DFT results

Compound & Space group & System & Functional & Result & experiment \\
\hline
monoclinic ReMo3S5Se3 & Pm, No. 6 & +2% uniaxial deformation along [010] & PBE+D3(BJ) & E(ε) − E(0) 2.706 meV per atom; uniaxial normal stress (compression negative) 2.349 GPa & - \\
simple cubic bismuth & - & - & DFT-LDA & volume per atom 32.6 Å³/atom & Bi (R-3m): volume = 35.39 Å³/atom (diffraction) \\
orthorhombic Ge3Si3N8 & Imm2, No. 44 & under biaxial strain of +3% in the (001) plane, other dimensions fixed & HSE06@PBE & calculated energy gap 3.26 eV & - \\
tetragonal MoSiAs & P4/nmm, No. 129 & cell parameters taken from NbSiAs & DFT (PBE) & N(E) within ~0.2 eV of EF 0.627 states/eV per atom & - \\